DFT results

compound & space group & measured & functional & remark & formation energy [eV/atom] \\
\hline
CaZrCu2 & P4/mmm & - & r2SCAN+rVV10 & doubtful: it includes the strain energy of another functional's geometry & -0.06 \\
Ca2AuAg & P4/mmm & - & DFT-HSE06 & - & -0.49 \\
MoTiAl2 & P4/mmm & - & optB88-vdW & - & -0.31 \\
Ta$_{4}$WRu & #123 & - & DFT-HSE06 & doubtful: it includes the strain energy of another functional's geometry & -0.32 \\
AuSbSn & #216 & - & DFT-r2SCAN & - & 0.03 \\
SrTiN$_{2}$ & #166 & - & PET-MAD-S 1.6 (machine-learned potential) & - & -1.39 \\
SrSn2Sb2 & R-3m & - & DFT-PBEsol & - & -0.34 \\
NaAg3ZrSe4 & P-43m & - & DFT-PBEsol & - & -0.68 \\
iron platinum & #129 & FePt (P4/mmm): formation enthalpy = -46 kJ/mol, or -0.2384 eV/atom (high-temperature direct synthesis calorimetry) & RPA@PBEsol & doubtful: it includes the strain energy of another functional's geometry & -0.20 \\
MgHfCu4 & F-43m & - & optPBE-vdW & - & -0.14 \\
La2NiCu & Amm2 & - & DFT-PBEsol & - & -0.20 \\
AgCs$_{2}$GaF$_{6}$ & #164 & - & DFT-PBEsol & - & -2.41 \\